Calculations on CsRbI₂O₆ (Pm, no. 6) with LDA yield a calculated band gap of 3.10 eV.
With HSE, we obtain for gamma-Ni₂SiO₄ (-1.5% strain applied along the [111] axis) a volume of 9.3 Å³/atom. In the lab, unstrained Ni2SiO4 (Fd-3m) shows a volume of 9.30 Å³/atom (296 K, diffraction).
Calculations on Co2Ni7 (P-31m) with PET-OMat-S (machine-learned potential) yield a lowest optical phonon at the zone centre (negative if imaginary) of 123.2 cm⁻¹.
Calculations on IrTi₄Al₅ (P4/mmm, no. 123) with r2SCAN+rVV10 yield a volume of 15.6 Å³/atom.
Calculations on chalcopyrite MgGeP₂ ((001) biaxial strain, ε = +1%) with SCAN yield a volume of 22.1 Å³/atom.
Calculations on Ga₂AlB₂As₅ (Cm, no. 8) ((010) biaxial strain, ε = -1%) with GGA-PBEsol yield an energy relative to the unstrained cell of 2.731 meV/atom and a mean in-plane stress, positive in tension of -2.246 GPa.
Calculations on Pd₅PbGe (P4/mmm, no. 123) with r²SCAN yield a lowest optical phonon at the zone centre (negative if imaginary) of 77.80 cm⁻¹.
With PET-MAD-S 1.6 (machine-learned potential), we obtain for HfZrTiN3 (P21/m) a volume of 11.1 Å³/atom.
Calculations on MnIrCoAl (P4/nmm, no. 129) (uniaxial ε_[001] = +2.4%, ε⊥ = 0) with rVV10 yield a density of states within about 0.2 eV of the Fermi level of 0.703 states/eV per atom, a spin polarisation near the Fermi level of 80.79 %, a largest spin moment on one atom of 3.083 μB, a magnetocrystalline anisotropy (positive for an easy axis) of 0.229 meV/atom, a magnetocrystalline anisotropy per volume (positive for an easy axis) of 2.730 MJ/m³ and an orbital moment of the most magnetic element of 0.065 μB.
With PBEsol+DMFT, we obtain for LiHfRhGe (F4̄3m, no. 216) a largest lasting moment of a d shell in the paramagnet of 0.018 μB and a largest instantaneous moment of a d shell of 1.200 μB.
Calculations on ordered GeS₀.₂Te₀.₈ (Imm2, no. 44) with B3LYP yield a calculated smallest direct gap of 1.108 eV.
With GGA-PBEsol, we obtain for La₃Ni₂Sn₇ (Cmmm, no. 65) (-0.8% strain applied along the [010] axis) a density of states within about 0.4 eV of the Fermi level of 0.418 states/eV per atom and a uniaxial stress, positive in tension of -0.985 GPa.